PBE+D3 predicts that intermetallic LiMg2Ga (Fm-3m) has a D(E) averaged from about 0.2 eV below to about 0.2 eV above EF of 0.279 states/eV per atom and a Fermi-surface average of vF of 6.845 10⁵ m/s.
PBEsol predicts that Ga6P5As (P3m1) has a V/N of 21 Å3/atom.
PBE predicts that Rb2Pd3Se4 (Fddd) has a calculated direct gap Eg,dir of 1.007 eV.
PBE gives ZrTi3O8 (P-4m2) (at 12 GPa) a unit cell dimension a of 3.816 angstrom, a unit-cell parameter c of 9.598 angstrom, a D_calc of 4.311 g/cm³, a mean nearest-neighbour distance of 1.945 angstrom, a minimum first-shell distance around Ti of 1.932 angstrom and a d_max from Ti to its first coordination shell of 1.967 angstrom.
PET-OMat-S (machine-learned potential) predicts that ZrNbH4 (R-3m) has a V/N of 9 Å3/atom.
PBE predicts that ordered In0.5Ga0.25Al0.25O (P-3m1) has a V/N of 13 Å3/atom.
LDA predicts that AsTaBr8 (P2/m) has a calculated band gap of 0.4 eV.
PBEsol gives NbGe2Sb (R3m) (in the unit cell of VGe2Sb) a D(E) averaged from about 0.2 eV below to about 0.2 eV above EF of 0.490 states/eV per atom and a Fermi-surface average of vF of 3.857 10⁵ m/s.
LDA gives Ca2AlTaO6 (calcium aluminum tantalum oxide) (P4/mmm) an E_form of -3.4 eV per atom.
LDA gives Ba2TiSnO6 (barium titanium tin oxide) (Fm-3m) a calculated band gap of 3.2 eV.
PBEsol predicts that YCr6Ge6 (yttrium chromium germanide) (P6/mmm) (under uniaxial strain of +1% in the [0001] direction) has a unit cell dimension a of 5.028 angstrom, a unit-cell parameter c of 8.306 angstrom, a D_calc of 7.639 g/cm³, a mean nearest-neighbour distance of 2.555 angstrom, a minimum first-shell distance around Ge of 2.532 angstrom and a d_max from Ge to its first coordination shell of 3.174 angstrom. In experiments on unstrained YCr6Ge6 (HfFe6Ge6-type, P6/mmm), a = 5.169, c = 8.279 Å (powder X-ray diffraction).
BLYP gives AgInBi (Imm2) a calculated band gap of 0.0 eV.
GW (G₀W₀@PBE) gives zinc-blende InP (F-43m) (+3% biaxial strain in the (001) plane) a calculated band gap of 0.8 eV. When unstrained InP (sphalerite, F-43m) is measured, the band gap is 1.3 eV.
PBE gives ZnMn2Si2 (zinc manganese silicide) (Pmma) a net magnetization of 0.0 μ_B/atom.
PBE gives polarite (BiPd) (under uniaxial strain of +0.5% in the [100] direction) a V/N of 22 Å3/atom. In experiments on unstrained BiPd (Cmc21), the volume is 20.90 Å³/atom (diffraction).
GW (G₀W₀@PBE) predicts that PtOS (P3m1) has a calculated band gap of 1.0 eV.
SCAN predicts that intermetallic TaWCo6 (P-6m2) has an E_form of 0.0 eV per atom.
MACE-MPA-0 (machine-learned potential) gives Si3GeP4SeO (P1) a bulk modulus of 45 GPa.
r²SCAN gives Cu3AgBr4 (copper silver bromide) (P-43m) a mh* (harmonic average over directions) of 0.673 m_0.
SevenNet-l3i5 (machine-learned potential) gives Ti3Nb3Al2C4 (titanium niobium aluminum carbide) (P-3m1) a V/N of 13 Å3/atom.
GW (G₀W₀@PBE) predicts that ordered Ge0.25Si0.75 (R3m) ((0001) plane strained biaxially by -2%) has a calculated band gap of 0.8 eV.
PBEsol gives ordered GaP0.4As0.6 (Imm2) a calculated band gap of 0.9 eV. As measured, GaP0.4As0.6 (alloy, F-43m) has a band gap of 1.91 eV (300 K).
PBEsol gives Ag2MgGeS4 (Ama2) an E_form of -0.5 eV per atom.
PBE predicts that an isolated sheet of ZnGeBr6 has an ionization potential (IP) of 7.0 eV.
GW (G₀W₀@PBE) predicts that rock-salt ZnO (Fm-3m) has a calculated direct gap Eg,dir of 2.972 eV. Experiment gives ZnO (wurtzite, P63mc) a band gap of 3.2 eV.
PBE gives intermetallic Fe2Co3Pt3 (P-4m2) ((001) plane strained biaxially by +0.8%) a unit cell dimension a of 3.772 angstrom, a unit-cell parameter c of 7.423 angstrom, a D_calc of 13.73 g/cm³, a mean nearest-neighbour distance of 2.610 angstrom, a minimum first-shell distance around Fe of 2.590 angstrom and a d_max from Fe to its first coordination shell of 2.704 angstrom.
LDA gives MoFe2B4 (molybdenum iron boride) (Immm) ((100) plane strained biaxially by +0.75%) a net magnetization of 0.2 μ_B/atom.
PET-MAD-S 1.6 (machine-learned potential) gives Ge2SiN4 (Cc) (under 8 GPa pressure) a V/N of 10 Å3/atom.
HSE06 predicts that ordered Hf0.25Zr0.25Ti0.5O2 (Cmm2) has a calculated direct gap Eg,dir of 4.020 eV.
PBEsol gives ordered Ga0.25In0.75Sb (Amm2) a V/N of 33 Å3/atom.
r²SCAN predicts that WO3 (tungsten oxide) (P4/nmm) has an E_form of -2.3 eV per atom. When WO3 (P21/c) is measured, the formation enthalpy is -195.7 kcal/mol (298 K).
LDA predicts that In4TeSeS2 (P3m1) (P3m1 order with 0% unlike pairs) (remark: doubtful: the gap is so narrow that the bands may be crossed or inverted) has a calculated band gap of 0.0 eV.